[SevenNet-l3i5+D3(BJ) (machine-learned potential)] trigonal Se (P3121) (remark: doubtful: it relaxed to a cell whose proportions differ from the given one's by over 8%): volume = 25 Å³ per atom; vs experiment: volume = 26.10 Å³/atom (diffraction)
[MACE-MPA-0 (machine-learned potential)] ordered In0.4Ga0.6As0.6Sb0.4 (Cm), neutral antisite gallium on the antimony sublattice (next to 3 Ga and 1 In), 30-atom cell, μ_i = μ_i(pure element): formation energy = 0.8 eV
[r2SCAN meta-GGA] Sc2Au2SnGe (P-4m2), Mn substituting for Sc (site 2 of 2), 1 in 8: substitution energy = 2.2 eV
[PET-OMAD-S (machine-learned potential)] alpha′-Ag3In (Pm-3m): volume = 18 Å³ per atom; vs experiment: volume = 17.79 Å³/atom (diffraction)
[HSE06@PBE] ordered Mg0.5Cd0.25Hg0.25Te (010) (Cm), thickness t = 7.0 Å: ionization energy = 5.9 eV
[r2SCAN meta-GGA] ThGe2 (I41/amd): lattice constant a = 4.039 Å, lattice constant c = 16.86 Å, density = 9.112 g/cm³, mean distance to the nearest neighbour = 2.733 Å, shortest distance between two atoms = 2.519 Å; vs experiment: a = 4.106, c = 14.193 Å (α (α-ThSi2 type), x-ray diffraction); ThGe2 (ZrSi2 type, Cmcm): density = 8.64 g/cm³ (pycnometry)
[HSE06 hybrid DFT] rokühnite (H4FeO2Cl2): theoretical gap between filled and empty levels = 3.461 eV, largest spin moment on one atom = 3.684 μB
[r2SCAN meta-GGA] Sn4As3 (10-11) (R-3m), thickness t = 7.2 Å: work function = 4.5 eV
[rev-vdW-DF2] CoCl2 (P-3m1), isolated sheet, thickness 1 layer: magnetic moment = 1.0 μB per atom
[optB88-vdW] MoSeTe (P-6m2), aluminum dopant on a molybdenum site (next to 6 Se), substituted fraction x = 1/8 (remark: doubtful: it includes the strain energy of another functional's geometry): substitution energy = 1.9 eV
[GGA-PBE] Ru5Ni (Pmn21): lattice constant a = 2.711 Å, lattice constant b = 12.73 Å, lattice constant c = 4.651 Å, density = 11.67 g/cm³, mean distance to the nearest neighbour = 2.623 Å, shortest distance between two atoms = 2.606 Å
[WC] NbTiSi2 (010) (Immm), thickness t = 8.9 Å (remark: doubtful: it includes the strain energy of another functional's geometry): surface energy = 1.5 J/m²
[GGA-PBE] MoW2S8O (Cmmm): density of states within about 0.4 eV of the Fermi level = 0.568 states/eV per atom
[revPBE] ordered SnS1.5Se0.5, neutral selenium vacancy in a sheet, 36-atom supercell: electron affinity = 5.0 eV
[vdW-DF] AuLa (010) (Cmcm), thickness t = 17.0 Å: work function = 2.1 eV
[SevenNet-0 (machine-learned potential)] LiZnSb (Pmmn), Sr substituting for Li, under +0.5% of biaxial strain in the (100) plane, 1 in 8: substitution energy = -0.8 eV